Calculated properties

| formula | space group | case | theory | remark | result | experiment |
|---|---|---|---|---|---|---|
| Ti2O3 | Fddd | - | r2SCAN+U | - | modulus of rigidity 89 GPa; Young's modulus 224 GPa | Ti2O3 (α-Al2O3 type, R-3c): shear modulus 93.92 GPa (300 K, Hill average of single-crystal constants, ultrasonic pulse) |
| La3GdW6O24 | P1 | - | HSEsol | - | calculated lowest direct bandgap 5.41 eV; density 6.93 g/cm³; E_compound − E_competing phases 5 meV atom⁻¹ | - |
| YCu | Cmcm | - | r2SCAN meta-GGA | - | enthalpy of formation -0.23 eV per atom | YCu (Pm-3m): formation enthalpy -39 kJ/mol, or -0.2 eV/atom |
| Cu4Si5O12 | P-42_1c | no spin | HSE06 hybrid DFT | - | cell volume per atom 16.5 A^3/atom | - |
| RbScW2O8 | P2/c | (010) surface | r2SCAN+rVV10 | - | depth of the valence band maximum below the vacuum level in semilocal DFT 7.00 eV; χ (semilocal DFT) 3.37 eV | - |
| In2WO4(102) surface | P2_12_12_1 | - | r2SCAN+rVV10 | perhaps lowered by a distortion | surface formation energy 0.59 J/m2 | - |
| BaSiP2 | I4/mcm | - | r2SCAN+rVV10 | - | calculated lowest direct bandgap 1.00 eV | - |
| MgTi2O4 | I4_1/a | - | r2SCAN+U | - | largest atomic magnetic moment 0.66 Bohr magnetons; magnetization 0.00 T; lowest energy among non-FM spin configurations, referenced to FM -10 meV per magnetic atom | - |
| Ca3GaO | Pm-3m | - | r2SCAN meta-GGA | - | largest atomic magnetic moment 0.22 Bohr magnetons; magnetization 0.00 T; magnitude of the spin polarisation of the Fermi-level density of states 0.00 %; lowest energy among non-FM spin configurations, referenced to FM -12 meV per magnetic atom | - |
| Ir3CuAl4(110) surface | Im-3m | - | r2SCAN meta-GGA | - | surface formation energy 1.57 J/m2 | - |
| Ti2BeZn | Fm-3m | - | r2SCAN meta-GGA | - | net magnetic moment μ 0.00 μB per atom | - |
| La2MgSi2 | Cmmm | - | r2SCAN meta-GGA | - | net magnetic moment μ 0.00 μB per atom | - |
| ordered W0.5Mo0.5O3 | Pmn2_1 | - | r2SCAN+rVV10 | - | density 6.35 g/cm³; E_compound − E_competing phases 49 meV atom⁻¹; E_coh 6.10 eV per atom | - |
| LiSbTeO6 | R3 | - | r2SCAN meta-GGA | - | enthalpy of formation -1.43 eV per atom | - |
| CsIr4Al2Ge2 | P4/mmm | - | r2SCAN meta-GGA | - | enthalpy of formation -0.53 eV per atom | - |
| BaPa2P4(101) surface | I-42d | - | DFT (PBEsol) | - | surface formation energy 1.12 J/m2 | - |
| Be4HgPo4Te | I-4 | hydrogen interstitial (H_i) | the study of a defect (r2SCAN, against HSE06's band edges) | - | formation energy of the defect with the Fermi level at mid-gap, under growth conditions that favour it 1.31 eV | - |
| Os2Al2Si | P4/nmm | - | r2SCAN meta-GGA | - | net magnetic moment μ 0.00 μB per atom | - |
| TaW2Mo5Ge4Si12 | P4/mmm | - | r2SCAN meta-GGA | - | density 8.24 g/cm³; E_compound − E_competing phases 49 meV atom⁻¹; E_coh 5.47 eV per atom; density of states at the Fermi level 0.11 per eV per atom | - |
| HgBeTe2 | Pmc2_1 | - | r2SCAN+rVV10 | - | calculated energy band gap 0.92 eV | - |
| YSc3Se6 | R3 | - | r2SCAN+rVV10 | - | density 4.61 g/cm³; E_compound − E_competing phases 51 meV atom⁻¹; E_coh 5.29 eV per atom | - |
| Ni5Ga2C(001) surface | Cmm2 | slab: large | BEEF-vdW, on RPBE's structures | - | E_ads of COOH (BEEF-vdW) -0.84 eV; E_ads of HCOO (BEEF-vdW) -0.39 eV; ΔE(*COOH) − ΔE(*HCOO) from DFT with BEEF-vdW -0.45 eV | - |
| Sn3BN3(10-10) surface | P6_3/m | - | r2SCAN meta-GGA | - | ionization potential 4.18 eV | - |
| Au7SnRuSb7F48 | P1 | - | r2SCAN+rVV10 | - | density 6.04 g/cm³; E_compound − E_competing phases 100 meV atom⁻¹; E_coh 3.54 eV per atom | - |